DFT results

r²SCAN gives Al8Te3Se3S2 [Pm] (remark: doubtful: it includes the strain energy of another functional's geometry) an E_form of -0.71 eV per atom.
r²SCAN gives ordered NiGe0.5Si0.5 [No. 25] a calculated bandgap of 0.00 eV.
r²SCAN gives a sheet of 2H-SnS2 [P-3m1] (2 layers) a valence band maximum below the vacuum level of 7.05 eV. Experimentally, SnS2 (P-3m1) has an ionisation energy of 6.54 eV.
GGA-PBEsol predicts that ZrSiC2 [No. 160] has a calculated widest DOS gap near the Fermi level E_F of 1.081 eV and a calculated E_gap (HOMO-LUMO) of 1.081 eV.
PET-OMat-S (machine-learned potential) gives the (010) surface of Si2CGe [Cm] (6.9 Å film) a γ_surf of 0.76 J m-2.
GGA-PBE gives the (11-20) surface of KLuS2 [R-3m] (4.0 Å film) a calculated bandgap of 2.92 eV. Experiment gives KLuS2 (R-3m) an optical gap of 4.03 eV (at room temperature, by photoluminescence excitation, on Eu-doped single-crystalline platelets).
PBEsol+D3 gives the beta-Sn3N4 (0001) surface (3.5-Å-thick slab) a valence band maximum below the vacuum level of 6.02 eV. Experiment gives Sn3N4 (Fd-3m) an ionisation energy of 5.9 eV (film).
BLYP predicts that the (110) surface of Sc2ZnAl [Fm-3m] (4.7 Å film) has a N(E) within ~0.2 eV of E_F of 1.270 states/eV per atom.
GGA-PBEsol gives RuTiGe2O8 [No. 44] an E_form of -1.84 eV per atom.
GGA-PBE predicts that neutral interstitial indium (In_i) in phi-In2Ag [No. 140] (in the silver-rich limit, using a cell of 24 atoms) has a defect formation enthalpy ΔH_f of 1.28 eV.
MACE-MPA-0 (machine-learned potential) gives a neutral zinc-site vacancy (VZn) (site 1 of 3) in Zn2MgO3 [No. 25] (24-atom supercell, referenced to the pure elements) a defect formation enthalpy ΔH_f of 4.91 eV.
GGA-PBE predicts that iodine-site sulfur (SI) (3-fold site) in SrI2 [No. 62] (site fraction 1/16) has a calculated widest DOS gap near the Fermi level E_F of 3.322 eV and a calculated E_gap (HOMO-LUMO) of 0.493 eV.
GGA-PBEsol gives YPtGa [P-62m] an E_form of -1.10 eV per atom.
GGA-PBEsol predicts that NaBaP6 [No. 8] has a N(E) within ~0.4 eV of E_F of 0.207 states/eV per atom.
HSE06+D3(BJ) gives arsenic-site silicon (SiAs) (next to 4 In) in AlIn5P4As2 [No. 156] (site fraction 1/8) a calculated widest DOS gap near the Fermi level E_F of 0.853 eV and a calculated E_gap (HOMO-LUMO) of 0.000 eV.
SevenNet-0 (machine-learned potential) gives SnZrBa2O6 [No. 123] a V/N of 15.0 Å³/atom.